According to M08-SO, Se substituting for Cl (4-fold site) in RbAuCl4 (space group C2/c) (1 in 24) has a calculated largest eigenvalue gap in the neighborhood of the Fermi level of 4.726 eV, a calculated E_LUMO − E_HOMO of 4.726 eV, a cell spin magnetic moment of 1 μ_B and a highest spin magnetic moment among all atomic sites of 0.608 μ_B. When undoped RbAuCl4 (layered ABX4 type, monoclinic, C2/c) is measured, the optical gap is 2.37 eV (powder absorption spectroscopy).

According to MS0, B_Ge (site 3 of 3) in SnGe₆Si (space group I-4, #82) (1 in 24) has a calculated largest eigenvalue gap in the neighborhood of the Fermi level of 0.565 eV and a calculated E_LUMO − E_HOMO of 0.000 eV.

At the PBEsol level, Hf substituting for Y in double perovskite Ba2YSbO6 (space group Fm-3m) (1 in 4) shows a calculated largest eigenvalue gap in the neighborhood of the Fermi level of 3.245 eV and a calculated E_LUMO − E_HOMO of 0.000 eV.

According to DD-PBE0, a neutral Cd vacancy in Cs2CaCd2S4 (space group C2/m) (36-atom cell) has a calculated largest eigenvalue gap in the neighborhood of the Fermi level of 2.335 eV and a highest spin magnetic moment among all atomic sites of 0.761 μ_B.